DFT results

According to hybrid DFT (HSE06), the trigonal Bi2 Cl9 Cs3 (0001) surface (P321, #150) (9.4 Å film) has a calculated lowest direct band-gap energy E_dir of 4.127 eV. Experimentally, bulk Bi2 Cl9 Cs3 (Pnma) has a smallest direct gap of 4.42 eV (295 K, continuum onset).